DFT results

Q: What does r2SCANh give for Ba2TiGe2O8 (space group Cmm2)?
A: The E_f is -2.7 eV atom⁻¹.

In experiments on C (Fd-3m), the zone-centre LO phonon is 1333 cm⁻¹ (diamond, 300 K).
Task: estimate the PBE result for carbon (space group Fd-3m).
Answer: ω_max(Γ) with LO-TO splitting 1290 1/cm

As measured, BeSe (F-43m) has a = 5.139 Å (sphalerite, 298 K).
Q: What does optB88-vdW give for zinc-blende BeSe (space group F-43m)?
A: The lattice parameter a is 5.182 angstrom.

As measured, Ir (Fm-3m) has a volume of 14.15 Å³/atom (diffraction).
Q: What does RPBE give for iridium?
A: The volume is 15 Å3/atom.